Simulation summary

Q: What does r2SCAN+D3(BJ)-ATM give for monoclinic Zr₃Ga₃Al(001) (C2/m) (12.6 Å film)?
A: The workfunction is 3.87 eV.

Q: What does r2SCAN+rVV10 give for neutral Rh on the W site in orthorhombic WMoRh₂Co₄ (Amm2) (32-atom cell)?
A: The DOS within ~0.4 eV of EF is 0.723 states/eV per atom, the spin polarisation in the vicinity of the Fermi level is -7.51 %, the total magnetic moment per cell is 18.8 μ_B and the maximum local spin moment is 1.550 μ_B.

Q: What does mBEEF give for the (100) surface of Ti2PdZn (I4/mmm) (7.7 Å film) (remark: doubtful: it includes the strain energy of another functional's geometry)?
A: The surface formation energy is 1.67 J/m2.

Q: What does HSE12s give for Cd on the Zn site (site 1 of 2) in orthorhombic MgZn₃Te₄ (Amm2) (8.33% Cd)?
A: The theoretical largest gap near EF is 2.235 eV and the theoretical energy gap between occupied and unoccupied states is 2.235 eV.
As measured, undoped MgZn3Te4 (alloy, F-43m) has a band gap of 2.4 eV (UV-vis-NIR transmittance).